DFT results

According to DFT (r2SCAN), ScTi₂B₆ [P6/mmm] (cell parameters taken from ScV₂B₆) has a theoretical band gap of 0.00 eV.
According to M06-SX, SrCaSc₄O₈ [Amm2] (cell parameters taken from SrCaY₄O₈) has a theoretical band gap of 5.07 eV.
According to DFT (r2SCAN), Pt₂Co₅Ni₃ [P3m1] (at p = 20 GPa) has a theoretical band gap of 0.00 eV.
At the HISS+SOC level, YFeIrSi₂ [I-4m2] (-2% (001) biaxial strain) shows a theoretical band gap of 0.00 eV.
At the rev-vdW-DF2 level, COS [R3m] (-1% biaxial strain in the (10-10) plane) shows a theoretical band gap of 4.48 eV.
According to r2SCAN+rVV10, NaLaTi2O6 [P4/mmm] (+1% biaxial strain in the (100) plane) has a theoretical band gap of 2.36 eV.
According to hybrid DFT (HSE06), AgFeIr₂ [Fm-3m] has a theoretical band gap of 0.00 eV.
At the DFT (r2SCAN) level, BaBi₂S₄ [Cmcm] (cell parameters taken from SrBi₂S₄) shows a theoretical band gap of 1.21 eV.
At the hybrid DFT (HSE06) level, PdPt4 [C2/m] shows a theoretical band gap of 0.00 eV.
At the hybrid DFT (HSE06) level, YCuO₃ [R-3c] (+1.6% biaxial (0001) strain at constant perpendicular cell length) shows a theoretical band gap of 0.00 eV.
According to hybrid DFT (HSE06), Fe₃CoNi₈ [Cmmm] (+0.5% (001) biaxial strain) has a theoretical band gap of 0.00 eV.
According to rVV10, WSn₂S₄Se₂ [P1] (Cm-ordered) has a theoretical band gap of 0.00 eV.
According to DFT (r2SCAN), C₆H₆Cl₆FeO₉Ru₂ [P-1] (at p = 1.5 GPa) has a theoretical band gap of 1.16 eV.
At the DD-r2SCANH level, C₁₀H₆Cl₂N₂S₂ [P-1] (at p = 1 GPa) shows a theoretical band gap of 4.21 eV.
At the DFT (LDA) level, Pb2CdS3 [I4/mmm] (+1.5% biaxial strain in the (110) plane) shows a theoretical band gap of 0.00 eV.
At the DFT (PBEsol) level, Zn₄SiGe₃O₁₂ [Cm] (+3% biaxial (010) strain at constant perpendicular cell length) shows a theoretical band gap of 2.55 eV.
At the hybrid DFT (HSE06) level, SnMoSe₄ [Cm] (at p = 2 GPa) shows a theoretical band gap of 0.00 eV.
At the rev-vdW-DF2 level, HRhS2 [Pmn21] (-1.6% biaxial strain in the (010) plane) shows a theoretical band gap of 0.34 eV.
According to DFT (LDA), V₂MnAl [P4₂/mmc] has a theoretical band gap of 0.00 eV.
In the lab, unstrained SrAl2O4 (P21) shows an optical gap of 6.5 eV (onset of fundamental absorption in VUV spectra). At the DFT (r2SCAN) level, monoclinic SrAl₂O₄ (-1.5% biaxial (100) strain at constant perpendicular cell length) shows a theoretical band gap of 5.08 eV.
According to hybrid DFT (HSE06), Ti₅Co₆Cu [Immm] has a theoretical band gap of 0.00 eV.
At the SCAN+rVV10 level, CsAcTe2 [P63/mmc] shows a theoretical band gap of 2.19 eV.
According to hybrid DFT (HSE06), Cu₅S₄Te [I-4] has a theoretical band gap of 0.00 eV.
At the mBEEF level, Ni₂In [P-3m1] shows a theoretical band gap of 0.00 eV.